SevenNet-l3i5+D3(BJ) (machine-learned potential) run on RbN3 (space group R-3m, rhombohedral) finished: volume = 23.0 Å³ per atom
DFT (LDA) run on cubic BiK3 (space group Fm-3m, cubic), at a pressure of 1.5 GPa finished: volume = 33.2 Å³ per atom; vs expt.: BiK3 (P63/mmc) at ambient pressure: volume 45.17 Å³/atom (diffraction)